In2GaP3 in No. 115 by PBEsol -> directional harmonic mean hole mass ⟨1/m_h*⟩⁻¹ 0.145 mₑ
LiCa5Cd5Sn in No. 44 by HISS -> calculated energy band gap 0.00 eV
SrWAs3 in No. 12 by r2SCAN -> D(E) averaged from about 0.2 eV below to about 0.2 eV above E_F 0.369 states/eV per atom
Co3P2O8 in No. 2 by r2SCAN -> mean atomic volume 11.2 Å^3/atom [experimental value: Co3P2O8 (P21/c): volume 11.17 Å³/atom (diffraction)]
RuTe5 in Cmmm by AM05 (remark: doubtful: it includes the strain energy of another functional's geometry) -> ΔE_f 0.05 eV/atom
Y2OS2 in No. 129, on the lattice of Bi2OS2 by TASK -> effective mass of electrons 0.44 mₑ
Ba4Sn3Ge9 in Cm, +0.8% uniaxial strain along [001] by r2SCAN -> D(E) averaged from about 0.4 eV below to about 0.4 eV above E_F 0.385 states/eV per atom, total energy per atom referenced to zero strain 0.358 meV atom⁻¹, uniaxial normal stress (compression negative) 0.500 GPa
ordered Ba0.5Sr0.5ZrO3 in No. 44, +2% uniaxial strain along [100], other dimensions held by r2SCAN -> average nearest-neighbor distance ⟨d_NN⟩ 2.217 Å, shortest center-to-vertex distance in the O coordination polyhedron 2.094 Å, longest O bond length in the first coordination shell 2.126 Å
CaF2-type NiSi2 by PET-OMat-S (machine-learned potential) -> shear modulus (VRH average) 39.22 GPa, Young's modulus E in the Hill approximation 107.7 GPa, elastic stiffness constant C11 178.3 GPa, elastic stiffness constant C12 122.8 GPa, elastic stiffness constant C44 49.44 GPa, VRH Poisson's ratio 0.373
half-Heusler ErNiSb by r2SCAN -> elastic Debye temperature θ_D 312.4 K
CdGaAlSe2TeS in No. 1, on the lattice of MgGaAlSe2TeS by PBEsol -> average nearest-neighbor distance ⟨d_NN⟩ 2.408 Å, mean distance d_avg of the 4 nearest atoms from the Cd site 2.656 Å
Cu4CdHgI8 in Amm2 by ωB97X -> calculated direct gap E_g,dir 6.435 eV
WMo2Si2C5 in No. 156 by LDA -> mean atomic volume 11.5 Å^3/atom
Sb2AsTe in No. 166, on the lattice of Bi2AsTe by TM (remark: doubtful) -> D(E) averaged from about 0.2 eV below to about 0.2 eV above E_F 0.607 states/eV per atom, avg. Fermi velocity v_F 9.029 10⁵ m/s
Ni3Ti-type TiPt3, +3.38% shear strain between [0001] and [11-20] by HSE06 -> D(E) averaged from about 0.4 eV below to about 0.4 eV above E_F 0.240 states/eV per atom
Ca2PbO4 in No. 139 by GW (G₀W₀@r2SCAN) -> calculated energy band gap 2.76 eV [experimental value: Ca2PbO4 (orthorhombic, Pbam): band gap 2.94 eV (powder)]